monoclinic RuLa₂Ca in C2/m; DFT-r2SCAN; lattice parameter a 12.96 Å; lattice parameter b 3.981 Å; cell length c 10.01 Å; density 5.389 g/cm³; avg. NN distance rNN 2.887 Å; interaxial angle β in the conventional cell 90.23 degrees
MoPt in Pmma; DFT-PBEsol; lattice parameter a 4.455 Å; lattice parameter b 2.718 Å; cell length c 4.913 Å; density 16.25 g/cm³; avg. NN distance rNN 2.718 Å; smallest interatomic separation 2.718 Å; vs lab value: a = 4.475, b = 2.729, c = 4.914 Å (on the paper's own axes); MoPt (phase not stated): density 15.7 g/cm³ (approximate)
monoclinic ordered HfSnS₂.₅Se₁.₅ in Pm, As incorporated on the S sublattice (site 2 of 5), 1/10 substitution; r²SCAN+D3(BJ); lattice parameter a 6.408 Å; lattice parameter b 3.704 Å; cell length c 12.09 Å; average nearest-neighbor distance at the 3-coordinate dopant site 2.661 Å; relative change in volume per atom -0.813 %
cubic SnTe₂ in Pa3̄, I incorporated on the Te sublattice, 1/16 substitution; DFT-r2SCAN; lattice parameter a 7.612 Å; average nearest-neighbor distance at the 4-coordinate dopant site 3.312 Å; relative change in volume per atom 0.183 %
monoclinic Pb₄AsSbBr₂ in P2/m, I incorporated on the Br sublattice (site 2 of 2), 1/8 substitution; DFT-r2SCAN; lattice parameter a 7.769 Å; lattice parameter b 4.486 Å; cell length c 7.982 Å; average nearest-neighbor distance at the 6-coordinate dopant site 3.381 Å; relative change in volume per atom 1.098 %
Sc4Pt2NiZn in R-3m, Zr substituting for Sc (14-fold site), 1 in 16; DFT-r2SCAN; lattice parameter a 4.620 Å; cell length c 22.63 Å; average nearest-neighbor distance at the 14-coordinate dopant site 2.990 Å; relative change in volume per atom 0.466 %
rhombohedral perovskite GaLaO₃, Nd incorporated on the La sublattice, 1/6 substitution; DFT-PBEsol; lattice parameter a 5.515 Å; cell length c 13.24 Å; average nearest-neighbor distance at the 3-coordinate dopant site 2.338 Å; relative change in volume per atom -0.501 %
Zr3Pd2In in P4/mmm, Cd substituting for In, 1 in 4; DFT-r2SCAN (remark: doubtful: the k-mesh, or the interpolation on it, may be too coarse); lattice parameter a 3.128 Å; cell length c 11.95 Å; average nearest-neighbor distance at the 12-coordinate dopant site 3.134 Å
monoclinic ZnAs₂, In incorporated on the Zn sublattice (site 2 of 2), 1/16 substitution; DFT-r2SCAN; lattice parameter a 9.280 Å; lattice parameter b 7.707 Å; cell length c 8.109 Å; average nearest-neighbor distance at the 4-coordinate dopant site 2.652 Å; relative change in volume per atom 1.433 %
triclinic MnVNbSe₄ in P1, Cl incorporated on the Se sublattice (next to 1 Mn, 1 Nb and 2 V), 1/16 substitution; DFT-PBEsol; lattice parameter a 6.789 Å; lattice parameter b 6.927 Å; cell length c 7.034 Å; average nearest-neighbor distance at the 4-coordinate dopant site 2.483 Å; relative change in volume per atom 0.072 %
cubic Mn₂TaSi in Fm3̄m; DFT-PBEsol; lattice parameter a 5.808 Å
monoclinic ordered Hf₀.₅Zr₀.₅NbN₂ in C2/m, F incorporated on the N sublattice (next to 2 Hf, 3 Nb and 1 Zr), F doping level: 4.17%; DFT-r2SCAN; lattice parameter a 10.55 Å; lattice parameter b 3.187 Å; cell length c 5.513 Å; average nearest-neighbor distance at the 6-coordinate dopant site 2.473 Å; relative change in volume per atom 0.887 %
2H-MoSe₂, Au incorporated on the Mo sublattice, Au doping level: 25%; r²SCAN+D3(BJ); lattice parameter a 3.329 Å; cell length c 13.18 Å; average nearest-neighbor distance at the 6-coordinate dopant site 2.773 Å; relative change in volume per atom 3.299 %
FrGaS2 in C2/c; DFT-HSE06; lattice parameter a 7.691 Å; lattice parameter b 12.60 Å; cell length c 5.950 Å; density 4.446 g/cm³; avg. NN distance rNN 2.659 Å; interaxial angle β in the conventional cell 112.4 degrees
tetragonal HgCu₂I₄ in P4̄2m, In incorporated on the Hg sublattice, 1/4 substitution; DFT-r2SCAN; lattice parameter a 6.108 Å; cell length c 6.414 Å; average nearest-neighbor distance at the 4-coordinate dopant site 2.973 Å; relative change in volume per atom 1.700 %
orthorhombic Sc₄As₃Te in Cmmm, S incorporated on the Te sublattice, 1/4 substitution; DFT-r2SCAN; lattice parameter a 7.840 Å; lattice parameter b 11.08 Å; cell length c 3.909 Å; average nearest-neighbor distance at the 6-coordinate dopant site 2.733 Å; relative change in volume per atom -2.117 %